Calculated properties

Task: estimate the hybrid DFT (HSE06) result for Mg2Co3Ga [R-3m] (+2% biaxial strain in the (0001) plane).
Answer: net magnetization 0.97 μB per atom

Q: What does DFT (r2SCAN) give for VNbMo4 [P-3m1] (remark: without LO-TO splitting)?
A: The highest phonon wavenumber at q = 0 (without LO–TO splitting) is 289 cm⁻¹.

Q: What does SevenNet-l3i5 (machine-learned potential) give for KRbO [P4/nmm]?
A: The cell volume per atom is 25.7 Å^3/atom.

Task: estimate the DFT (r2SCAN) result for HfNb2N [P4/nmm].
Answer: ΔH_f -0.90 eV atom⁻¹

Task: estimate the HISS result for Pb2CrSbO6 [C2/m] (remark: doubtful).
Answer: hole effective mass (harmonic mean over directions) 0.720 m_0

Task: estimate the DFT (PBEsol) result for MnHg3Se4 [P-42m].
Answer: Hill shear modulus 13.08 GPa, VRH Young's modulus 36.22 GPa, C11 61.69 GPa, C12 48.65 GPa, C13 46.99 GPa and C33 62.72 GPa

Q: What does DFT (PBEsol) give for ScCdPd4 [F-43m] (remark: without LO-TO splitting)?
A: The highest phonon wavenumber at q = 0 (without LO–TO splitting) is 325 cm⁻¹.

Task: estimate the r2SCAN+rVV10 result for C40 VSi2 [P6222].
Answer: cell volume per atom 12.5 Å^3/atom
In experiments on VSi2 (P6222), the volume is 12.82 Å³/atom (diffraction).

Q: What does HSE06+BSE give for Mg5ZnO6 [P-3m1]?
A: The exciton binding energy (lowest direct state) is 0.684 eV and the BSE refractive index at 589 nm is 1.889.

Q: What does DFT (r2SCAN) give for Mg6CdO7 [Immm]?
A: The ΔH_f is -2.73 eV atom⁻¹.

Q: What does PET-OMAD-S (machine-learned potential) give for Li4Al4SiGe3 [P-43m]?
A: The bulk elastic modulus is 59 GPa.

Q: What does AFQMC give for dialuminum tritelluride (Al2Te3) [Imm2]?
A: The E_coh per atom is 3.432 eV atom⁻¹.
Experimentally, Al2Te3 (phase not stated) has a cohesive energy of 3.36 eV per atom (heats of formation).

Task: estimate the hybrid DFT (HSE06) result for NiY2SiO6 [R-3].
Answer: cell volume per atom 10.2 Å^3/atom

Q: What does DFT (r2SCAN) give for YRuZn2 [I4/mmm]?
A: The lattice parameter along the a axis is 4.042 Å, the cell parameter along the c axis is 8.192 Å, the theoretical density is 7.957 g cm⁻³ and the average nearest-neighbor distance ⟨d_NN⟩ is 2.858 Å.

Task: estimate the HSE12 result for CdGaAlSSe3 [P1] (-2% biaxial strain in the (001) plane) (remark: without LO-TO splitting).
Answer: highest phonon wavenumber at q = 0 (without LO–TO splitting) 428 cm⁻¹

Task: estimate the DFT (r2SCAN) result for Al3Ga2PAs4 [Imm2].
Answer: ΔH_f -0.58 eV atom⁻¹

Task: estimate the DFT (r2SCAN) result for potassium sulfhydrate (KHS) [I4/m].
Answer: static relative permittivity 8.0

Task: estimate the AM05 result for LaAlH6 [Fm-3m].
Answer: computed band gap 1.98 eV

Task: estimate the PET-OMAD-S+D3(BJ) (machine-learned potential) result for MgTiRhTl [F-43m].
Answer: bulk elastic modulus 139 GPa

Q: What does DFT (PBEsol) give for BaSrPdMg [R3m]?
A: The cell volume per atom is 36.5 Å^3/atom.

Task: estimate the PET-OMAD-S (machine-learned potential) result for Mg2Hf2Zr [I4/mmm].
Answer: cell volume per atom 21.8 Å^3/atom

Q: What does hybrid DFT (HSE06) give for SrCuBi [P-6m2]?
A: The computed band gap is 0.00 eV.

Q: What does rVV10 give for ZnAsI [Cmcm]?
A: The lowest optical-branch frequency at the BZ center (negative for an imaginary mode) is 27.01 cm⁻¹.

Task: estimate the DFT (PBEsol) result for strontium oxyorthosilicate (Sr3SiO5) [P-43m].
Answer: Hill shear modulus 42.14 GPa, VRH Young's modulus 110.1 GPa, C11 133.0 GPa, C12 75.82 GPa and C44 54.63 GPa

Q: What does MACE-MPA-0+D3(BJ) (machine-learned potential) give for Sb4S5 [P21] (at 1 GPa) (remark: doubtful: it relaxed to a cell whose proportions differ from the given one's by over 8%; without LO-TO splitting)?
A: The highest phonon wavenumber at q = 0 (without LO–TO splitting) is 339 cm⁻¹.

Q: What does DFT (r2SCAN) give for Ga7AsSb6 [R3m]?
A: The electronic density of states near the Fermi level (within about 0.4 eV) is 0.043 states/eV per atom.

Task: estimate the DFT (PBEsol) result for NaAgTe [P63/mmc].
Answer: ΔH_f -0.47 eV atom⁻¹

Q: What does hybrid DFT (HSE06) give for Sr2AuAl [R3m]?
A: The computed band gap is 0.00 eV.

Task: estimate the DFT (r2SCAN) result for InAl3Sb4 [Pmm2] (+1.6% uniaxial strain along [100]).
Answer: lowest optical-branch frequency at the BZ center (negative for an imaginary mode) 49.48 cm⁻¹, ⟨ε_∞⟩ 11.20 and mean long-wavelength refractive index 3.347

Q: What does DFT (r2SCAN) give for Ti2CSi [P63/mmc]?
A: The lattice parameter along the a axis is 3.047 Å, the cell parameter along the c axis is 12.79 Å, the theoretical density is 4.386 g cm⁻³, the average nearest-neighbor distance ⟨d_NN⟩ is 2.257 Å, the shortest Si nearest-neighbour distance is 2.680 Å and the longest Si bond length in the first coordination shell is 2.680 Å.
In experiments on it, a = 3.047, c = 12.804 Å (powder XRD).

Task: estimate the DFT (PBEsol) result for Ca2AgCd [Fm-3m].
Answer: electrical resistivity at 300 K 12.5 micro-ohm cm

Task: estimate the hybrid DFT (HSE06) result for RbK4AuBi2 [R-3m].
Answer: computed band gap 0.79 eV